With r2SCAN, we obtain for Co6H (#164) a net spin moment of 0.00 μB/atom.

With r2SCAN, we obtain for CaSnO3 (R-3) a compression modulus of 138 GPa. Measurements on CaSnO3 (Pnma) find a bulk modulus of 162.6 GPa (single crystal, single-crystal X-ray diffraction under pressure).

Calculations on RbHg3Te (#187) with r2SCAN yield a net spin moment of 0.00 μB/atom.

With HSE06, we obtain for BeZrN2 (I-42d) a theoretical min. direct gap of 2.28 eV.

Calculations on Li2ZnSi4 (#82) with r2SCAN (remark: without LO-TO splitting) yield a highest Γ-point phonon frequency of 458 1/cm.

With r2SCAN, we obtain for SnVO(PO4) (#2) a net spin moment of 0.25 μB/atom.

Calculations on PbMnF6 (R-3m) with r²SCAN+U yield a theoretical min. direct gap of 3.43 eV.

With HSEsol, we obtain for K2TiP2 (#72) a net spin moment of 0.00 μB/atom.

With PBE, we obtain for Na4WO5 (#12) a net spin moment of 0.00 μB/atom.

With r2SCAN, we obtain for ScPt2Ge (#63) a theoretical Eg of 0.00 eV.

Calculations on Na2BaTiSe4 (#70) with PBE yield a theoretical min. direct gap of 1.65 eV.

Calculations on PbGePo2 (#160) with r²SCAN+rVV10 yield a D_calc of 8.86 g cm⁻³, an energy above the convex hull of competing phases of 79 meV/atom and a crystal binding energy relative to isolated atoms of 3.11 eV per atom.